First-principles data

sodium orthovanadate (I-42m)
functional: MACE-MPA-0+D3(BJ) (machine-learned potential)
volume: 14.8 Å³ per atom

PbZrO3 (Pnma)
functional: DFT (PBE)
volume: 14.6 Å³ per atom
measured: PbZrO3 (Pbam): volume 14.25 Å³/atom (300 K, diffraction)

wurtzite AlN (P63mc)
functional: PBE+D3(BJ)
volume: 10.4 Å³ per atom
measured: volume 10.43 Å³/atom (diffraction)

aluminum tantalate (Pc)
functional: DFT (PBEsol)
volume: 9.7 Å³ per atom
measured: AlTaO4 (C2/m): volume 11.73 Å³/atom (diffraction)